First-principles data

Q: What does EAM (force field) give for Ag3Al5 (space group Amm2) (+2.25% uniaxial strain along [001], other dimensions held)?
A: The energy relative to the unstrained cell is 3.225 meV/atom and the uniaxial stress, positive in tension is 2.505 GPa.

Q: What does LDA give for Al2InAsP2 (space group Cm, no. 8) (remark: doubtful: it includes the strain energy of another functional's geometry)?
A: The formation energy is -0.44 eV/atom.

Q: What does SCAN give for Sn2TiGeS4Se4 (space group C2)?
A: The volume is 28.2 Å³/atom.

Q: What does PET-OMat-S (machine-learned potential) give for MoTiN2 (space group P-6, no. 174) ((0001) biaxial strain, ε_∥ = +4.5%, ε_⊥ = 0)?
A: The energy relative to the unstrained cell is 76.07 meV/atom and the mean in-plane stress, positive in tension is 23.20 GPa.

Q: What does PBE give for hexagonal close-packed Rh ([0001] axis strained uniaxially by +0.5%)?
A: The volume is 14.1 Å³/atom.
Experiment gives unstrained Rh (Fm-3m) a volume of 13.75 Å³/atom (diffraction).

Task: estimate the PBEsol result for VSc3KP4 (space group P-43m, no. 215).
Answer: volume 26.5 Å³/atom

Q: What does PBEsol give for Hf2VTiN4 (space group Cmmm)?
A: The volume is 10.4 Å³/atom.

Task: estimate the PBE+U result for Fe3Lu2YO9 (space group Cmc2_1, no. 36).
Answer: magnetic moment 0.00 μB/atom